DFT results

Experimentally, SnSe2 (P-3m1) has an electron affinity of 5.18 eV (n-type). A sheet of 1T-SnSe2 (P-3m1) (3 layers) was studied in HSE06@PBE, where its electron affinity equals 5.10 eV.

Within rev-vdW-DF2, a two-dimensional (2D) nanosheet of alpha-PtO2 (P-3m1) (4 monolayers) is found to have an electron affinity of 5.87 eV.

Within PBEsol, the (11-20) surface of LiInTe2 (P3m1) (6.8 Å film) is found to have an electron affinity of 4.19 eV.

When BN (cubic, F-43m) is measured, the electron affinity is -0.3 eV. A (10-10)-oriented surface of wurtzite BN (19.9 Å thick) was studied in PBEsol, where its electron affinity equals 2.72 eV.

In experiments on CdF2 (fluorite, Fm-3m), the electron affinity is 4 eV (single crystal, photoemission yield). Within HSE06@PBE, a (111)-oriented surface of fluorite CdF2 (9.3 Å thick) is found to have an electron affinity of 4.64 eV.

Experimentally, the (100) surface of Ga2O3 (C2/m) has an electron affinity of 4 eV (single crystal, (100) face, photoemission spectroscopy). Within vdW-DF2, a (100)-oriented surface of β-Ga2O3 (C2/m) (17.9 Å thick) is found to have an electron affinity of 5.25 eV.

A two-dimensional (2D) nanosheet of Sc2Te3 (R-3m) (2 monolayers) was studied in vdW-DF-cx, where its electron affinity equals 4.85 eV.

A (11-20)-oriented surface of AlGaMgO4 (R3m) (6.3 Å thick) was studied in PBEsol, where its electron affinity equals 3.61 eV.

Within HSE06@PBE, a two-dimensional (2D) nanosheet of SnGeS4 (P2/m) (2 monolayers) is found to have an electron affinity of 5.41 eV.

A two-dimensional (2D) nanosheet of BiSbSeTe2 (Pm) (2 monolayers) was studied in LDA (remark: doubtful), where its electron affinity equals 4.67 eV.

Within AM05, a (11-20)-oriented surface of In3Al2P5 (R3m) (4.1 Å thick) is found to have an electron affinity of 3.50 eV.

A two-dimensional (2D) nanosheet of tetragonal BiOI (P4/nmm) (1 layer thick) was studied in HSEsol, where its electron affinity equals 4.74 eV.